First-principles data

CaMgO2 (space group P4/nmm) was studied in SCAN, where its calculated bandgap equals 3.53 eV.

ZrRuRhGa (space group F-43m, cubic) (under +3.38% shear between [110] and [001]) was studied in HSEsol, where its calculated bandgap equals 0.00 eV.

Within BEEF-vdW, NbNi₂Ga (space group Immm, orthorhombic) is found to have a calculated bandgap of 0.00 eV. Measurements on NbNi2Ga (Fm-3m) find a band gap of 0 eV (a metal, no gap).

Within HSE06, Hf₂Zr₂Al₃ (space group P6/mmm, hexagonal) is found to have a calculated bandgap of 0.00 eV.

davemaoite (monocalcium silicate) (space group Pm-3m, cubic) (under biaxial strain of +3% in the (110) plane) was studied in HSE06, where its calculated bandgap equals 5.01 eV.

Within r2SCAN0, InPS4 (space group I222) is found to have a calculated bandgap of 4.11 eV. Experimentally, InPS4 (I-4) has a band gap of 3.44 eV.

HfSn₃Zr₄O₂ (space group Fmmm, orthorhombic) was studied in LDA, where its calculated bandgap equals 0.00 eV.

Ta₅NbC₃ (space group Cm, monoclinic) was studied in HISS, where its calculated bandgap equals 0.00 eV.

Within DD-RSH-CAM, AgAl3As2Te2 (space group P-4m2) is found to have a calculated bandgap of 1.74 eV.

Within WC, Ti₃Pd₅ (space group P4/mmm, tetragonal) (under biaxial strain of +1.5% in the (001) plane) is found to have a calculated bandgap of 0.00 eV.

ZrTiPt (space group Imma, orthorhombic) was studied in revTPSS, where its calculated bandgap equals 0.00 eV.

Within rev-vdW-DF2, elemental nitrogen (space group Immm, orthorhombic) (pressure: 4.5 GPa) is found to have a calculated bandgap of 6.06 eV. Experiment gives N2 (Pa-3) an optical gap of 8.5 eV (film, 6 K, VUV absorption).

Ba₂AuCu (space group R3m, rhombohedral) was studied in PBEsol, where its calculated bandgap equals 0.00 eV.

Cu₂AgAlS₄ (space group I-42m, tetragonal) was studied in HSE06, where its calculated bandgap equals 0.00 eV.

Cs₂CoS₂F (space group P-3m1, trigonal) (+2.25% [0001] uniaxial strain) was studied in HSE06, where its calculated bandgap equals 2.27 eV.

Mg₂ZrN₂ (space group P-3m1, trigonal) was studied in LDA (VWN), where its calculated bandgap equals 0.00 eV.

Within HSE06, LaSc₂AlN₄ (space group Pmmm, orthorhombic) is found to have a calculated bandgap of 0.51 eV.

Within DD-RSH-CAM, K₄AuICl₂ (space group P2/m, monoclinic) is found to have a calculated bandgap of 4.59 eV.

Within HSE06, FeCu2Ga4 (space group I4/mmm) (on the lattice of FeCu2Al4) is found to have a calculated bandgap of 0.00 eV.

Within PBEsol, AgAlSnTe₂S₂ (space group C2, monoclinic) is found to have a calculated bandgap of 0.83 eV.

Within HSE06, AgScTe₂ (space group P-4m2, tetragonal) is found to have a calculated bandgap of 2.16 eV.

Within HSE12s, Sr₂PtSe (space group R-3m, rhombohedral) is found to have a calculated bandgap of 1.74 eV.

Within r2SCAN+D3(BJ)-ATM, B3 aluminum monophosphide is found to have a calculated bandgap of 1.91 eV. In the lab, AlP (F-43m) shows a band gap of 2.42 eV (cubic).

ilmenite-type lithium metaniobate (space group R-3, rhombohedral) (under biaxial strain of -2% in the (11-20) plane) was studied in PBEsol, where its calculated bandgap equals 3.83 eV. Experiment gives unstrained LiNbO3 (R3c) a band gap of 4.0 eV (approximate value).

Within r2SCAN50, Ag₂SiSe₃ (space group P2₁/c, monoclinic) (-3.6% strain along the [010] axis, no transverse cell relaxation) is found to have a calculated bandgap of 4.41 eV.

La₆Cu₃Ni (space group Amm2, orthorhombic) (+0.5% [010] uniaxial strain) was studied in PBEsol, where its calculated bandgap equals 0.00 eV.

Cu4ZrTe4 (space group I-42m) was studied in BEEF-vdW, where its calculated bandgap equals 1.34 eV.

Mg2GeO4 (space group Imma) (at 8 GPa) was studied in HSE06, where its calculated bandgap equals 5.13 eV. In the lab, Mg2GeO4 (spinel, Fd-3m) shows an optical gap of 5.1 eV (film, spectroscopic ellipsometry).

MgNb2Ir3 (space group P4/mmm) was studied in PBEsol+DMFT, where its calculated bandgap equals 0.00 eV.

Within HSE06, K4NiSb2S8 (space group P-1) (on the lattice of K4NiP2S8) is found to have a calculated bandgap of 2.78 eV.

Within HSE06, MoSTe (space group F-43m, cubic) is found to have a calculated bandgap of 0.00 eV.

Within HSE06, BaMgC4 (space group Cmmm) is found to have a calculated bandgap of 3.14 eV.